Task: estimate the r²SCAN result for the (110) Cu3SbTe4 surface (Pmn21) (thickness t = 11.1 Å).
Answer: surface energy γ 0.28 J/m²

Task: estimate the PET-OMat-S (machine-learned potential) result for WRu3SiGe (I4/mmm).
Answer: speed of sound (shear waves, polycrystal) 3.004 km s⁻¹ and Debye temperature from elastic constants 417.1 K

Q: What does SevenNet-l3i5 (machine-learned potential) give for Rh4Ni (I4/m)?
A: The single-crystal elastic constant C44 is 141.7 GPa, the VRH Poisson's ratio is 0.337, the polycrystalline longitudinal sound velocity is 5.843 km s⁻¹, the speed of sound (shear waves, polycrystal) is 2.898 km s⁻¹ and the Debye temperature from elastic constants is 404.5 K.

Q: What does HSE give for the (100) AgSnBi surface (I4mm) (thickness t = 5.0 Å) (remark: doubtful)?
A: The density of states N(E) averaged over approximately EF ± 0.2 eV is 0.308 states/eV per atom.

Task: estimate the SevenNet-0 (machine-learned potential) result for the Ga_Co defect in Fe2CoSn3 (Cmmm) (site fraction 1/6).
Answer: energy of substitution 0.45 eV

Q: What does r²SCAN give for La4Ti2Zn2BiAs3O4 (Fmm2)?
A: The density ρ is 6.621 g/cm³, the mean nearest-neighbor separation is 2.477 Å, the a is 8.253 Å, the lattice constant b is 8.267 Å, the unit cell dimension c is 18.82 Å and the avg. distance from As to its 4 NNs is 2.565 Å.

Task: estimate the GGA-PBEsol result for the Ca_Au^0 defect in Ca3Mg2Au3 (P-31m) (supercell size: 48 atoms, reference: pure elements).
Answer: formation enthalpy 2.40 eV

Task: estimate the r2SCAN+D3(BJ) result for Al3GaSn4Te4 (Pm).
Answer: E_f -0.24 eV atom⁻¹

Task: estimate the DFT-LDA result for the Ru_Co defect (12-fold site) in Co2Al5 (P63/mmc) (site fraction 1/8).
Answer: density of states N(E) averaged over approximately EF ± 0.4 eV 0.354 states/eV per atom

Task: estimate the r²SCAN result for the (110) TaMnFeSn surface (F-43m) (thickness t = 8.6 Å).
Answer: surface energy γ 1.27 J/m²

Task: estimate the GGA-PBEsol result for CuIn2AsTe2 (I-4m2).
Answer: E_f -0.21 eV atom⁻¹

Task: estimate the r²SCAN result for MnCoPt2Ni2 (P2/m).
Answer: density of states N(E) averaged over approximately EF ± 0.2 eV 0.651 states/eV per atom, spin polarisation near the Fermi level -44.42 % and largest atomic spin magnetic moment 3.815 μ_B

Task: estimate the HSE result for the Sn_Zn defect (site 2 of 2) in MgZn3O4 (Cmmm) (site fraction 1/12).
Answer: theoretical largest gap near EF 1.490 eV and theoretical electronic gap between occupied and empty levels 1.490 eV
In the lab, Mg0.25Zn0.75O (alloy, wurtzite, P63mc) shows a band gap of 3.8 eV (film, 300 K, optical absorption).

Q: What does r²SCAN give for the Sb_Al^0 defect in Al2BiSbO8 (Cmmm) (supercell size: 24 atoms, reference: pure elements)?
A: The formation enthalpy is 5.42 eV.

Task: estimate the r²SCAN result for the S_Se defect (next to 1 Mg and 3 Zn) in Mg2Zn2Se3Te (Cm) (site fraction 1/12).
Answer: a 13.78 Å, lattice constant b 4.180 Å, unit cell dimension c 7.271 Å, mean dopant-site bond length (CN = 4) 2.423 Å and change in average atomic volume -0.912 %

Q: What does GGA-PBEsol give for a (110) film of MgLaYAl (about 8 Å thick, with Ce for the outermost La)?
A: The magnetic moment is 0.24 Bohr magnetons per atom.